Computed values

RbNiCl3 [P63/mmc] by PBEsol -> largest spin moment on one atom 1.423 μB; vs experiment: ordered moment = 1.5 μB (hexagonal, for Ni, 4.2 K)
hexagonal lanthanum sesquioxide [P-3m1] by PBE (remark: without LO-TO splitting) -> highest zone-center phonon frequency 427 cm-1; vs experiment: highest zone-centre phonon = 408 cm⁻¹ (single crystal, Raman spectroscopy)
Mg2CeCu9 [P63/mmc], -2% biaxial strain parallel to (11-20) by MACE-MPA-0 (machine-learned potential) -> volume 15 Å³/atom
NaCl-type lanthanum monoantimonide by PBE -> bulk modulus 52 GPa; vs experiment: bulk modulus = 71.5 GPa